compound, space group, system, theory, result, measured
MgGeO3, P21/m, -, HSE06+D3(BJ), calculated min. direct gap 5.015 eV, "MgGeO3 (Pbca): optical gap = 5.68 eV (polycrystal, 295 K, diffuse reflectance)"
CaGaAlS4, Cmcm, -, PBEsol, calculated min. direct gap 1.566 eV, -
10H-SiC, P3m1, -, HSE06, calculated min. direct gap 4.123 eV, "SiC (3C, F-43m): smallest direct gap = 6.0 eV (298 K)"
CN, Pnnm, "(010) biaxial strain, ε = +1.6%", WC, calculated min. direct gap 4.260 eV, -
KB3S5, P1, -, BEEF-vdW, calculated min. direct gap 2.737 eV, -
Mg5S4Se, I4/mmm, -, HISS, calculated min. direct gap 4.249 eV; hole effective mass (harmonic mean over directions) 0.488 m_e, -
YLuPAsO8, I-4m2, -, HSE06, calculated min. direct gap 6.420 eV, -
YBiO4, P2/c, -, SCAN+rVV10, calculated min. direct gap 1.153 eV, -